RbBi₂CuSe₃S (space group Cmcm) was studied in r²SCAN+rVV10, where its bulk modulus equals 45 GPa.

Within r²SCAN+rVV10, Cs₂Mn₃Te₄ (cesium manganese telluride) (space group Ibam) is found to have a bulk modulus of 22 GPa.

Ti₄NiCd intermetallic (space group P4/mmm) was studied in r²SCAN, where its bulk modulus equals 119 GPa.

TmNi2Si2 (space group I4/mmm) was studied in GGA-PBE, where its bulk modulus equals 142 GPa.

Within r²SCAN+rVV10, AgAu₂I₃ (silver gold iodide) (space group C2/m) is found to have a bulk modulus of 17 GPa.

Pr₂CoAlO₆ (praseodymium cobalt aluminum oxide) (space group R3̄) was studied in r²SCAN, where its bulk modulus equals 208 GPa.

LaCoPtAl₅ intermetallic (space group Imm2) was studied in r²SCAN, where its bulk modulus equals 101 GPa.

Within r²SCAN, HfCo₂PH (space group Cmcm) is found to have a bulk modulus of 227 GPa.

high-pressure orthorhombic FeP₄ was studied in GGA-PBE, where its bulk modulus equals 141 GPa.

LaNiRuSi2 (space group I-4m2) was studied in r²SCAN, where its bulk modulus equals 124 GPa.

Within r²SCAN, VNiBe (space group Pnma) is found to have a bulk modulus of 196 GPa.

CeB₆ (cerium boride) (space group Pm3̄m) was studied in GGA-PBE, where its bulk modulus equals 169 GPa. In experiments on CeB6 (Pm-3m), the bulk modulus is 191 GPa (from measured elastic constants).

Within GGA-PBE, Ti₂Al₃C₄ (titanium aluminum carbide) (space group P6₃/mmc) is found to have a bulk modulus of 192 GPa.

NaCl·H₂O (space group Pmma) was studied in r²SCAN+rVV10, where its bulk modulus equals 25 GPa.

Within r²SCAN, LaAu₂Sn intermetallic (space group R3̄m) (spin-unpolarized) is found to have a bulk modulus of 81 GPa.

Rh₂MnSi (rhodium manganese silicide) (space group Pmma) was studied in r²SCAN, where its bulk modulus equals 193 GPa.

HfZrZn₂ intermetallic (space group Fm3̄m) was studied in r²SCAN, where its bulk modulus equals 120 GPa.

BaAgP (space group P63/mmc) was studied in r²SCAN+rVV10, where its bulk modulus equals 59 GPa.

Within r²SCAN, LuNi₂IrB₂ (lutetium nickel iridium boride) (space group Cmmm) is found to have a bulk modulus of 227 GPa.

BaBeO₂ (barium beryllium oxide) (space group I4/mcm) was studied in r²SCAN+rVV10, where its bulk modulus equals 73 GPa.

Within r²SCAN+rVV10, Ba₂BiTaN₂ (barium bismuth tantalum nitride) (space group P2₁/m) (spin-unpolarized) is found to have a bulk modulus of 43 GPa.

Within r²SCAN, SrEuGe₂ (strontium europium germanide) (space group Amm2) is found to have a bulk modulus of 45 GPa.

Within GGA-PBE, MgCu₂Ga intermetallic (space group Fm3̄m) is found to have a bulk modulus of 90 GPa.

Within r²SCAN, CrNiB (chromium nickel boride) (space group Cmcm) is found to have a bulk modulus of 205 GPa.

Cr₂Be₃Ga intermetallic (space group R3̄m) (spin-unpolarized) was studied in r²SCAN, where its bulk modulus equals 186 GPa.

Sc3Ni2ZnAl3 (space group P-62m) was studied in r²SCAN, where its bulk modulus equals 107 GPa.

BaSc₂OF₆ (space group Pm) was studied in r²SCAN, where its bulk modulus equals 97 GPa.

ZrPdSn intermetallic (space group F4̄3m) was studied in r²SCAN, where its bulk modulus equals 129 GPa.

alpha-NaAlH₄ was studied in r²SCAN, where its bulk modulus equals 21 GPa.

α-Mg₂C₃ was studied in r²SCAN, where its bulk modulus equals 96 GPa. In the lab, Mg2C3 (β, monoclinic, C2/m) shows a bulk modulus of 103 GPa.

CaPdGa₂ intermetallic (space group Cmcm) was studied in r²SCAN, where its bulk modulus equals 68 GPa.

Within r²SCAN+U, NiCr₂GeO₆ (space group R3) is found to have a bulk modulus of 228 GPa.